Ta$_{2}$Ir [I4/mmm, tetragonal], under uniaxial strain of -1% in the [001] direction | HSE06 | calculated band gap E$_{g}$: 0.00 eV
CO2 [P42/mnm] | rVV10 (remark: without LO-TO splitting) | maximum zone-center phonon frequency (no LO-TO splitting): 2304 cm^-1 [expt.: CO2 (alpha-CO2 (cubic), Pa-3): highest zone-centre phonon 2344 cm⁻¹ (film, 65 K, infrared transmission spectroscopy)]
MgLa$_{2}$NbO$_{6}$ [R$\bar{3}$, rhombohedral] | mBEEF (remark: doubtful: it includes the strain energy of another functional's geometry) | E$_{form}$: -3.32 eV per atom
Rb$_{2}$KI$_{3}$Br$_{6}$ [C2/m, monoclinic] | PBEsol | calculated band gap E$_{g}$: 1.71 eV